Within GGA-PBEsol, ScAlN2 (C2/m, monoclinic) is found to have a heat of formation of -1.7 eV/atom.
FePtNi4 (P3m1) was studied in r²SCAN, where its net spin moment equals 1.0 μB per atom.
TiYAl2O6 (P-3m1, trigonal) was studied in GGA-PBEsol, where its net spin moment equals 0.1 μB per atom.
cubic BaTiO3 (Pm-3m) (+1.2% biaxial strain in the (001) plane) was studied in GGA-PBE, where its strain energy per atom equals 3.451 meV/atom and its mean in-plane stress (negative in compression) equals 3.488 GPa.
Within HSE06, MnCl2 (C2/m, monoclinic) (+2% uniaxial strain parallel to [100]) is found to have a calculated electronic band gap of 4.9 eV.
CoNiSi4 (P4/mmm, tetragonal) (-1.5% (001) biaxial strain) was studied in GGA-PBEsol, where its lattice parameter along the a axis equals 3.719 Å, its c equals 5.422 Å, its D_calc equals 5.093 g/cc, its average nearest-neighbor distance equals 2.291 Å, its shortest center-to-vertex distance in the Ni coordination polyhedron equals 2.315 Å and its distance from Ni to its farthest first-shell neighbor equals 2.315 Å.
Within CHGNet 0.3.0 (machine-learned potential), bcc V is found to have a bulk modulus of 161 GPa. When it is measured, the bulk modulus is 162 GPa.
Within PET-OMat-S (machine-learned potential), Ti4Si3Ge (Cmmm) is found to have an average volume per atom of 15 Å3/atom.
Within GGA-PBE, GeSn8C (Imm2, orthorhombic) is found to have a near-Fermi-level density of states (DOS, window half-width ≈ 0.2 eV) of 0.208 states/eV per atom.
Ga2NP (P3m1) was studied in GGA-PBE (remark: without LO-TO splitting), where its highest-frequency Γ mode without LO–TO splitting equals 544 cm^-1.
Within GFN1-xTB (tight binding), PbGe5C2 (P3m1) (at 16 GPa) is found to have a near-Fermi-level density of states (DOS, window half-width ≈ 0.2 eV) of 0.154 states/eV per atom.
Within EAM (force field), TiCu (P-6m2) (-2.4% biaxial strain in the (0001) plane) (remark: doubtful: it relaxed to a cell whose proportions differ from the given one's by over 8%; without LO-TO splitting) is found to have a highest-frequency Γ mode without LO–TO splitting of 285 cm^-1.
Within PBE+D3(BJ), Hf2P3I3 (Pm) is found to have an average volume per atom of 25 Å3/atom.
Within PBE+D3(BJ), SnMgO2 (P4/nmm) is found to have a calculated electronic band gap of 1.5 eV.
Within GGA-PBEsol, Sn3CO8 (C2, monoclinic) (remark: doubtful) is found to have a hole effective mass (harmonic mean over directions) of 3.035 m₀.
An isolated sheet of NbSeI2 was studied in r²SCAN, where its E_vac − E_CBM equals 4.6 eV.
ScCrH2 (Pmmm, orthorhombic) (uniaxial [001] strain of +2%, laterally clamped) was studied in GGA-PBE, where its near-Fermi-level density of states (DOS, window half-width ≈ 0.2 eV) equals 0.423 states/eV per atom, its mean Fermi velocity ⟨vF⟩ equals 3.165 10⁵ m/s, its spin polarisation near the Fermi level equals -11.43 % and its max. atomic spin moment ms equals 1.827 μ_B.
L12 Ni3Fe (-1.2% (001) biaxial strain) was studied in GGA-PBEsol, where its near-Fermi-level density of states (DOS, window half-width ≈ 0.2 eV) equals 0.749 states/eV per atom, its mean Fermi velocity ⟨vF⟩ equals 3.180 10⁵ m/s, its spin polarisation near the Fermi level equals -59.79 %, its max. atomic spin moment ms equals 2.820 μ_B, its strain energy per atom equals 3.158 meV/atom and its mean in-plane stress (negative in compression) equals -3.883 GPa. When unstrained Ni3Fe (Cu3Au type (L1_2), Pm-3m) is measured, the ordered moment is 2.97 μB (for Fe, 298 K, neutron diffraction and magnetization).
Si5C (P3m1, trigonal) was studied in GGA-PBEsol, where its D_calc equals 2.546 g/cc, its average nearest-neighbor distance equals 2.125 Å, its lattice parameter along the a axis equals 3.571 Å, its c equals 9.004 Å and its mean first-shell distance ⟨R⟩ for the Si site equals 2.237 Å.
LiBSe2 (P3m1, trigonal) was studied in LDA, where its average volume per atom equals 17 Å3/atom.
Within PET-MAD-S 1.6 (machine-learned potential), zinc-blende SiSn is found to have an average volume per atom of 27 Å3/atom.
tetragonal AgO ((100) biaxial strain, ε∥ = +3%, ε⊥ = 0) was studied in GGA-PBEsol, where its average nearest-neighbor distance equals 2.049 Å, its shortest center-to-vertex distance in the O coordination polyhedron equals 2.029 Å and its distance from O to its farthest first-shell neighbor equals 2.106 Å.
Within PBE+D3(BJ), CdI2-type SnSe2 (uniaxial [0001] strain of -2.25%, laterally clamped) is found to have an average nearest-neighbor distance of 2.728 Å, a shortest center-to-vertex distance in the Se coordination polyhedron of 2.728 Å and a distance from Se to its farthest first-shell neighbor of 2.728 Å.
Within GGA-PBEsol, Zr2NiZnAl2 (C2/m, monoclinic) (-3% (001) biaxial strain) is found to have an average volume per atom of 16 Å3/atom.
Within TPSS, Y2O3 (P-42_1c, tetragonal) ((110) biaxial strain, ε∥ = +2.4%, ε⊥ = 0) is found to have an electron effective mass of 0.52 m₀.
Sc2AlSb3 (P-6m2, hexagonal) was studied in GGA-PBEsol, where its near-Fermi-level density of states (DOS, window half-width ≈ 0.2 eV) equals 0.320 states/eV per atom.
Within GGA-PBE, ZnSO4 (F-43m, cubic) is found to have an average volume per atom of 20 Å3/atom. As measured, ZnSO4 (Pnma) has a volume of 11.55 Å³/atom (diffraction).
Al3PAs2 (P3m1, trigonal) (+0.5% (0001) biaxial strain) was studied in GGA-PBEsol, where its out-of-plane strain normal to (0001) equals -0.271 %.
Within GGA-PBEsol, CuGaS2 (P6_3/mmc, hexagonal) is found to have a hole effective mass (harmonic mean over directions) of 0.597 m₀. Measurements on CuGaS2 (chalcopyrite, I-42d) find a hole mass of 0.69 m_e.
SnSi3 (P3m1) was studied in LDA, where its average volume per atom equals 23 Å3/atom.
Within GGA-PBEsol, a sheet of TaWS2Se2 is found to have a near-Fermi-level density of states (DOS, window half-width ≈ 0.2 eV) of 0.379 states/eV per atom.
Within GGA-PBE, an isolated sheet of HfSnZr2Te8 is found to have a lattice parameter along the a axis of 8.113 Å, a b of 14.07 Å, an average nearest-neighbor distance of 2.914 Å and a vertical distance between the top and bottom atoms of 3.554 Å.